Simulation summary

- shcherbinaite (V2O5), on the r2SCAN+rVV10 structure: r2SCANh calculated energy band gap 2.9 eV [lab value: optical gap = 2.2 eV (orthorhombic, single crystal, optical absorption edge)]
- Al14Ca12O33 (I-4): hybrid DFT (HSE06) calculated energy band gap 3.2 eV [lab value: Al14Ca12O33 (I-43d): band gap = 7.0 eV (stoichiometric insulating C12A7, approximate)]
- NaCl-type SrS: DFT-PBE V/N 28 Å3/atom [lab value: volume = 27.14 Å³/atom (diffraction)]
- LiNO3 (R-3c): BLYP V/N 10 Å3/atom
- NaYTe4O10 (P42/nbc): vdW-DF3-opt2 calculated energy band gap 3.1 eV
- jeppeite (Ti6K2O13): DFT (LDA) calculated energy band gap 3.0 eV [lab value: band gap = 3.5 eV (powder)]
- alpha-MnAs (P63/mmc): BLYP magnetic moment 1.6 μ_B/atom [lab value: saturation moment per atom = 1.7 μB (NiAs type)]
- ZnCo2O4 (Fd-3m): HSE06+D3 highest zone-center phonon frequency with LO-TO splitting 766 cm-1
- MnBi2Te4 (R-3m): BEEF-vdW elastic stiffness coefficient c33 16.3 GPa, elastic stiffness coefficient c44 10.1 GPa, elastic stiffness coefficient c66 17.6 GPa
- zircon-type ZrSiO4, on the r2SCAN structure: AFQMC, under hydrostatic pressure (remark: in a supercell of 12 atoms, carried to the infinite crystal by the RPA) B0 232 GPa [lab value: bulk modulus = 224.5 GPa (single crystal, isothermal)]
- monteponite (CdO): HSE06+D3 cell parameter a 4.660 angstrom [lab value: a = 4.695 Å (298 K)]
- 9R-RuBaO3 (R-3m): DFT (r2SCAN) crystal cohesive energy 5.41 eV atom⁻¹
- NaCl: r2SCAN+D3 highest zone-center phonon frequency with LO-TO splitting 270 cm-1, νLO(Γ) 270 cm-1 [lab value: zone-centre LO phonon = 265 cm⁻¹]
- La10OSe14 (I41/acd): optB86b-vdW V/N 26 Å3/atom [lab value: volume = 26.52 Å³/atom (153 K, diffraction)]
- pyrite-type MnS2: BLYP (remark: in its own antiferromagnetic order) magnetic moment 0.0 μ_B/atom
- delafossite GaCuO2 (R-3m): revPBE+D3 (remark: without LO-TO splitting) maximum zone-center phonon frequency (no LO-TO splitting) 699 cm-1 [lab value: highest zone-centre phonon = 729 cm⁻¹ (rhombohedral delafossite, Raman spectroscopy)]
- BaV2O8Se (Pnma): r2SCAN+D3 E_f -2.3 eV atom⁻¹
- L21 AlHfNi2: r2SCAN+rVV10 magnetic moment 0.0 μ_B/atom
- PdAg2O2 (Immm): hybrid DFT (HSE06) cell parameter a 3.022 angstrom, lattice constant b 4.504 angstrom, unit-cell edge length c 10.264 angstrom [lab value: a = 3.008 Å (X-ray powder diffraction, on the paper's own axes)]
- perovskite CoKF3 (Pm-3m): BLYP static relative permittivity 10 [lab value: static permittivity = 7.04 (capacitance at 100 kHz)]
- rock-salt HfN (Fm-3m): rev-vdW-DF2 elastic stiffness coefficient c33 622 GPa, elastic stiffness coefficient c44 115 GPa, elastic stiffness coefficient c66 115 GPa [lab value: C44 = 150 GPa (295 K, neutron scattering)]
- wurtzite CdS (P63mc): PET-OMat, harmonic, on a structure that the potential relaxed and DFT didn't (remark: without LO-TO splitting) maximum zone-center phonon frequency (no LO-TO splitting) 281 cm-1 [lab value: CdS (F-43m): highest zone-centre phonon = 246 cm⁻¹ (film, 4.1 nm, 100 K, in situ resonant Raman)]
- rhombohedral BiFeO3 (R3c): optB88-vdW B0 111 GPa [lab value: bulk modulus = 100 GPa (powder, synchrotron XRD in a diamond anvil cell at room temperature)]
- CaPtO3 (Cmcm): PBE0 V/N 11 Å3/atom [lab value: volume = 11.40 Å³/atom (diffraction)]